Formula	Symmetry	System	Method	Result	observed
B<sub>3</sub>As<sub>2</sub>P	Imm2	hydrogen interstitial	the study of a defect (r2SCAN, against HSE06's band edges)	defect's formation energy in mid-gap, under the growth that favours it 3.27 eV	-
Pt<sub>3</sub>Hg<sub>2</sub>Zn<sub>2</sub>	C2/m	-	DFT (LDA)	magnetic moment 0.0 μB/atom	-
ZnTiN2	Pna21	-	r2SCAN+rVV10	volume 12 Å³/atom	-
W<sub>3</sub>TcC<sub>4</sub>	P-6m2	-	DFT (r2SCAN)	volume 10 Å³/atom	-
AuAlTe<sub>2</sub>	I-42d	hydrogen interstitial	the study of a defect (r2SCAN, against HSE06's band edges)	defect's formation energy in mid-gap, under the growth that favours it 1.60 eV	-
CaNi<sub>2</sub>Zn<sub>3</sub>(21-30)	P6/mmm	non-spin-polarized	DFT (r2SCAN)	surface energy 1.3 J/m2	-
Ag15GaSn7TcSe8S16	P1	-	r2SCAN+rVV10	bulk modulus 44 GPa	-
Ac<sub>3</sub>O<sub>4</sub>	P-31m	-	DFT (r2SCAN)	volume 20 Å³/atom	-
MgSnO<sub>3</sub> (magnesium metastannate)	Pnma	-	hybrid DFT (HSE06)	magnetic moment 0.0 μB/atom	-
LiSi<sub>2</sub>P<sub>3</sub>(110)	Cmc2<sub>1</sub>	slab: large	the study of adsorption in HSE06+D4 (starting from r2SCAN's structures)	adsorption energy of H by HSE06+D4 0.05 eV	-
Mn<sub>3</sub>SnSb<sub>2</sub>	P6<sub>3</sub>/mmc	-	DFT (r2SCAN)	volume 21 Å³/atom	-
Na<sub>2</sub>Ca(O<sub>2</sub>)<sub>2</sub>	I-42d	-	QSGW with the vertex	band gap by QSGW with the vertex 7.04 eV; least direct gap by QSGW with the vertex 7.11 eV	-
CuAuO<sub>2</sub>(01-12)	R-3m	slab: large	DFT (r2SCAN)	adsorption energy of H2O by r2SCAN -0.64 eV; adsorption energy of NH3 by r2SCAN -0.95 eV; adsorption energy of H2O less that of NH3 by r2SCAN 0.31 eV	-
RbBiSe<sub>2</sub>	R-3m	-	r2SCAN+rVV10	density 5.94 g/cm³; energy above competing phases -43 meV/atom; cohesive energy 3.10 eV/atom	-
Ti2ZnO	Cmcm	-	DFT (r2SCAN)	formation energy -1.5 eV/atom	-
Li<sub>3</sub>ScHfO<sub>5</sub>	Cm	-	DFT (r2SCAN)	bulk modulus 111 GPa	-
SrNbO<sub>3</sub>	Cmcm	-	DFT (r2SCAN)	volume 14 Å³/atom	SrNbO3 (Pnma): volume 13.07 Å³/atom (diffraction)
Zr2Tc2C3	C2/m	-	DFT (r2SCAN)	computed band gap 0.0 eV	-
kotulskite (PdTe)	P63/mmc	(0001) surface	RPBE	adsorption energy of O by RPBE 1.92 eV; adsorption energy of OH by RPBE 0.92 eV; adsorption energy of O less that of OH by RPBE 1.00 eV	-
Ti<sub>6</sub>AlGe	P-6m2	-	DFT (r2SCAN)	volume 16 Å³/atom	-
Ba<sub>7</sub>Cu<sub>8</sub>PdSi<sub>16</sub>O<sub>48</sub>	Cm	-	hybrid DFT (HSE06)	formation energy -2.5 eV/atom	-
ordered Mg<sub>0.75</sub>Zn<sub>0.25</sub>O	I-43m	-	hybrid DFT (HSE06)	computed least direct gap 5.58 eV	-
LaFe<sub>4</sub>P<sub>2</sub>	P4<sub>2</sub>/mnm	-	DFT (r2SCAN)	magnetic moment 1.5 μB/atom	-
CaO (calcia)	I4/m	-	DFT (r2SCAN)	hole self-trapping energy 0.53 eV; depth of the self-trapped hole's level 1.50 eV	-